Calculated properties

[r2SCAN+rVV10] chalcopyrite CaGeN₂: K0 = 129 GPa
[r2SCAN meta-GGA] Mo₂ScO₆ (P2₁/c): K0 = 225 GPa
[r2SCAN meta-GGA] AlZrHf₂N (Cmcm): K0 = 158 GPa
[r2SCAN meta-GGA] Sc₃KSe₄ (P6₃/mmc): K0 = 60 GPa
[r2SCAN+rVV10] BiTeO4 (Cc): K0 = 94 GPa
[r2SCAN meta-GGA] Al₃CuLa (I4mm): K0 = 86 GPa
[r2SCAN meta-GGA] CuCr2Se4 (Fd-3m): K0 = 80 GPa [experiment: bulk modulus 82 GPa (powder, 300 K, diamond-cell X-ray diffraction in helium)]
[r2SCAN meta-GGA] Al₇Cu₁₆Ho₆ (Fm-3m): K0 = 105 GPa
[DFT (PBEsol)] VTa₅ (Cmmm): K0 = 204 GPa
[r2SCAN meta-GGA] Tb₂SeS (R-3m): K0 = 92 GPa
[r2SCAN+rVV10] As₄S₅ (P2₁): K0 = 11 GPa
[r2SCAN+rVV10] beta-VO₅S: K0 = 69 GPa